First-principles data

compound & space group & system & functional & remark & result & experiment \\
\hline
elpasolite HoNaRb$_2$F$_6$ & - & potassium substituting for rubidium, 1 in every 6 substituted & DFT-HSE06 & doubtful & calculated largest energy gap near the Fermi level 7.321 eV; calculated occupied-unoccupied gap 7.321 eV & - \\
Zr$_2$Sn$_2$PtS$_{10}$ (zirconium tin platinum sulfide) & P$\bar{3}$m1 & - & HSE06+D3(BJ) & - & calculated largest energy gap near the Fermi level 1.324 eV; calculated occupied-unoccupied gap 1.324 eV & - \\
Ga2Al5Sb7 & R3m & - & DFT-PBEsol & - & calculated largest energy gap near the Fermi level 0.611 eV; calculated occupied-unoccupied gap 0.611 eV & - \\
Si$_3$Ge$_2$Sn & Pm & - & DFT-HSE06 & - & calculated largest energy gap near the Fermi level 0.629 eV; calculated occupied-unoccupied gap 0.629 eV & - \\
In$_2$NiGeO$_6$ & R3 & neutral nickel-on-germanium antisite, 40 atoms per supercell & DFT-HSE06 & - & calculated largest energy gap near the Fermi level 2.599 eV; calculated occupied-unoccupied gap 2.599 eV; cell spin magnetic moment 8 μB; maximum spin magnetic moment on a single atom 1.749 μB & - \\
Ge$_7$S$_2$Te$_5$ & Cm & bismuth substituting for tellurium (site 3 of 5), 1 in every 15 substituted & vdW-DF & - & calculated largest energy gap near the Fermi level 0.426 eV; calculated occupied-unoccupied gap 0.000 eV & - \\
2H-zinc monosulfide & - & tungsten substituting for zinc, 1 in every 18 substituted & TPSSh & - & calculated largest energy gap near the Fermi level 2.229 eV; calculated occupied-unoccupied gap 0.746 eV & undoped ZnS (2H, P63mc): band gap = 3.91 eV (2 K, gap at Gamma) \\
SnGe$_2$SSe$_2$ & P1 & neutral sulfur-on-selenium antisite (site 3 of 4), 36 atoms per supercell & DFT-HSE06 & doubtful: the k-points may have missed a band edge, or a crossing of bands & calculated largest energy gap near the Fermi level 0.215 eV; calculated occupied-unoccupied gap 0.215 eV & - \\
NiNbO4 & I41md & neutral O vacancy (next to 1 Nb and 2 Ni), 36-atom cell & LC-ωPBE & doubtful: the run may have ended in a false, metastable or unconverged electronic or spin state & calculated largest energy gap near the Fermi level 1.364 eV; calculated occupied-unoccupied gap 0.000 eV; maximum spin magnetic moment on a single atom 1.645 μB & - \\
zirconium tungstate & Pmn2$_1$ & neutral tungsten monovacancy (site 2 of 2), 44 atoms per supercell & DFT-HSE06 & - & calculated largest energy gap near the Fermi level 4.553 eV; calculated occupied-unoccupied gap 4.553 eV & undoped ZrW2O8 (P213): band gap = 4.0 eV (powder) \\
HfSnO4 & Cmmm & Bi substituting for Sn, 1 in 8 & DD-RSH-CAM & doubtful & calculated largest energy gap near the Fermi level 1.862 eV & - \\
FeSi-type RuGe & - & - & PBE0 & doubtful & calculated largest energy gap near the Fermi level 1.265 eV; calculated occupied-unoccupied gap 1.265 eV & band gap = 0.15 eV (B20 cubic, ceramic, electrical resistivity) \\
rubidium hydrogen selenate & P1 & fluorine substituting for oxygen (site 5 of 12), F doping level: 8.33% & DFT-HSE06 & - & calculated largest energy gap near the Fermi level 2.965 eV; calculated occupied-unoccupied gap 1.995 eV; cell spin magnetic moment 1 μB; maximum spin magnetic moment on a single atom 0.222 μB & - \\
CsH$_5$P$_2$O$_8$ & P$\bar{1}$ & - & r2SCAN50 & - & calculated largest energy gap near the Fermi level 10.88 eV; calculated occupied-unoccupied gap 10.88 eV & - \\
TiHfGe$_2$O$_8$ & Cm & nitrogen substituting for oxygen (site 4 of 8), 1 in every 24 substituted & DFT-HSE06 & - & calculated largest energy gap near the Fermi level 3.140 eV; calculated occupied-unoccupied gap 3.140 eV; cell spin magnetic moment 1 μB; maximum spin magnetic moment on a single atom 0.707 μB & - \\
InGa$_5$As$_6$ (indium gallium arsenide) & P$\bar{4}$m2 & neutral gallium monovacancy (site 3 of 3), 24 atoms per supercell & DFT-r2SCAN & - & calculated largest energy gap near the Fermi level 0.470 eV; calculated occupied-unoccupied gap 0.000 eV & - \\
Al$_5$Ga$_2$PAs$_6$ & Cm & neutral phosphorus-on-gallium antisite (next to 4 As), 28 atoms per supercell & DFT-HSE06 & - & calculated largest energy gap near the Fermi level 0.792 eV; calculated occupied-unoccupied gap 0.407 eV & - \\
wolframite-type NiMoO4 & P2/c & N substituting for O (next to 1 Mo and 2 Ni), 1 in 16 & DFT-HSE06 & not the ground state & calculated largest energy gap near the Fermi level 1.505 eV; calculated occupied-unoccupied gap 0.535 eV; cell spin magnetic moment 7 μB; maximum spin magnetic moment on a single atom 1.696 μB & undoped NiMoO4 (P2/c): band gap = 1.7 eV (polycrystal, 295 K, optical reflectance edge) \\
Ga4Al2P3Sb3 & Pm & B substituting for Ga (next to 1 P and 3 Sb), 1 in 8 & r2SCANh+SOC & - & calculated largest energy gap near the Fermi level 0.622 eV; calculated occupied-unoccupied gap 0.622 eV & - \\
H2MnPCO6 & C2/m & Ge substituting for P, 1 in 4 & DFT-HSE06 & - & calculated largest energy gap near the Fermi level 3.052 eV; calculated occupied-unoccupied gap 0.000 eV; cell spin magnetic moment 19 μB; maximum spin magnetic moment on a single atom 4.418 μB & - \\
Al3B4N7 & R3m & - & HSE03 & - & calculated largest energy gap near the Fermi level 4.138 eV; calculated occupied-unoccupied gap 4.138 eV & - \\
Ba2ZnBi2 & C2/c & Sb substituting for Zn, 1 in 6 & DFT-HSE06 & doubtful: a hybrid seldom loses a moment, so this one has probably kept a false state from its start & calculated largest energy gap near the Fermi level 0.215 eV; calculated occupied-unoccupied gap 0.000 eV; cell spin magnetic moment 0.000 μB; maximum spin magnetic moment on a single atom 0.000 μB & - \\
ScAs$_3$S$_6$ & P2$_1$/m & phosphorus substituting for sulfur (site 2 of 6), 1 in every 24 substituted & HSE06+D3(BJ) & - & calculated largest energy gap near the Fermi level 0.797 eV; calculated occupied-unoccupied gap 0.797 eV; cell spin magnetic moment 1 μB; maximum spin magnetic moment on a single atom 0.322 μB & - \\
BeSrAsH & P3m1 & - & PBE0 & - & calculated largest energy gap near the Fermi level 2.834 eV; calculated occupied-unoccupied gap 2.834 eV & - \\
BeCd$_3$Te$_4$ (beryllium cadmium telluride) & I$\bar{4}$2m & gold substituting for cadmium (site 1 of 2), 1 in every 15 substituted & DFT-HSE06 & - & calculated largest energy gap near the Fermi level 1.385 eV; maximum spin magnetic moment on a single atom 0.168 μB & - \\
MgCd$_3$S$_4$ (magnesium cadmium sulfide) & P$\bar{4}$m2 & selenium substituting for sulfur (next to 2 Cd and 2 Mg), 1 in every 16 substituted & r2SCAN+D4 & - & calculated largest energy gap near the Fermi level 1.941 eV; calculated occupied-unoccupied gap 1.941 eV & - \\
GaCoB$_2$O$_6$ & R$\bar{3}$ & - & N12 & - & calculated largest energy gap near the Fermi level 1.455 eV; calculated occupied-unoccupied gap 1.455 eV & - \\
Zn$_4$SSe$_2$Te & Amm2 & neutral tellurium-on-zinc antisite (next to 2 S and 2 Se), 32 atoms per supercell & DFT-HSE06 & - & calculated largest energy gap near the Fermi level 0.831 eV; calculated occupied-unoccupied gap 0.831 eV; cell spin magnetic moment 2 μB; maximum spin magnetic moment on a single atom 0.691 μB & - \\
FeSi-type RuSi & P213 & - & DFT-PBEsol & - & calculated largest energy gap near the Fermi level 0.226 eV; calculated occupied-unoccupied gap 0.226 eV & band gap = 0.26 eV (electrical transport) \\
CuYSTe & R$\bar{3}$m & - & DFT-r2SCAN & - & calculated largest energy gap near the Fermi level 1.381 eV; calculated occupied-unoccupied gap 1.381 eV & - \\
ZrHf$_4$SSe$_9$ & P3m1 & neutral hydrogen in an interstitial position, 45 atoms per supercell & r2SCANh & doubtful: the moment doesn't fit the electron count, so bands are partly filled on this k-mesh & calculated largest energy gap near the Fermi level 0.737 eV; calculated occupied-unoccupied gap 0.000 eV; cell spin magnetic moment 0.500 μB; maximum spin magnetic moment on a single atom 0.139 μB & - \\
Sr$_6$TiO$_8$ (strontium titanium oxide) & Fm$\bar{3}$m & - & DFT-HSE06 & - & calculated largest energy gap near the Fermi level 4.865 eV; calculated occupied-unoccupied gap 4.865 eV & - \\